| compound | space group | system | functional | remark | result | measured |
|---|---|---|---|---|---|---|
| In4NP2As | #156 | - | PET-MAD-S 1.6 (machine-learned potential) | - | formation energy per atom -0.16 eV/atom | - |
| ordered Hf1.5Ti0.5CS | #187 | - | PBEsol | - | formation energy per atom -1.41 eV/atom | - |
| CdHg3S4 | R3m | +1.6% uniaxial strain along [1-100] | Stillinger-Weber (force field) | - | E_strain 1.531 meV/atom; σ (uniaxial, tension positive) 1.232 GPa | - |
| ordered Na0.5Li0.5ScS2 | #156 | biaxially strained by -4.5% in the (0001) plane, cell otherwise fixed | r2SCAN | doubtful: the cell may not be fully relaxed | calculated smallest direct gap 2.542 eV | - |
| NiAl2Cu3 | #47 | - | SevenNet-l3i5 (machine-learned potential) | - | isotropic shear modulus μ (Hill approximation) 33.22 GPa; Young's modulus (Voigt–Reuss–Hill average) 92.17 GPa; Poisson's ratio (Hill) 0.388; polycrystalline longitudinal elastic wave velocity vl 5.154 km s⁻¹; polycrystalline transverse sound velocity 2.209 km s⁻¹; θD from elastic constants 321.7 K | - |
| HfZr2S3Se3 | #8 | biaxially strained by +1.6% in the (001) plane, cell otherwise fixed | r2SCAN+D3(BJ) | - | orientationally averaged effective hole mass (harmonic average) 0.766 m_0; E_strain 5.743 meV/atom; mean biaxial stress (tension positive) 2.415 GPa | - |
| Co3Si | Pm-3m | spins alternating (111) planes | optB86b-vdW | - | mean density of states in a window of roughly ±0.4 eV centred on EF 1.583 states/eV per atom; maximum local spin moment 0.000 μB; ΔE vs. the FM-initialized calculation 3.17 meV per Co atom | - |
| Fe3CoPdNi | P3m1 | - | EAM (force field) | - | lowest q = 0 optical phonon frequency ν_opt (minus sign if imaginary) 130.6 cm-1 | - |
| La2PbHfO6 | R3 | on the lattice of La2PbTiO6 | r2SCAN | - | calculated band gap 3.44 eV | - |
| Ca3Ag3SbP2 | #174 | in the Ca3Ag3AsP2 lattice | r2SCAN | - | lowest q = 0 optical phonon frequency ν_opt (minus sign if imaginary) 70.11 cm-1 | - |
| C8H8Br4 | #14 | +2.25% biaxial strain parallel to (001) | rVV10 | - | cell volume per atom 13.3 Å³/atom | unstrained C8H8Br4 (P21/c): volume = 13.40 Å³/atom (173 K, diffraction) |
| CoPd5 | #65 | - | TPSS | doubtful: the cells may be in different spin or electronic states, so their differences needn't come from the stated change | magnetic moment per atom 0.64 μB/atom | - |
| Ta2TiWCo8 | #115 | external pressure of 2 GPa | r2SCAN | - | cell volume per atom 12.5 Å³/atom | - |
| Fe3As2O8 | #2 | +1% biaxial strain parallel to (001) | r2SCAN | - | cell volume per atom 12.7 Å³/atom | - |
| HfZr2CrC4 | #1 | P1 site ordering | MACE-MPA-0 (machine-learned potential) | - | formation energy per atom -0.55 eV/atom | - |
| ZrTi2C3 | #71 | - | PET-OMAD-S (machine-learned potential) | - | cell volume per atom 10.9 Å³/atom | - |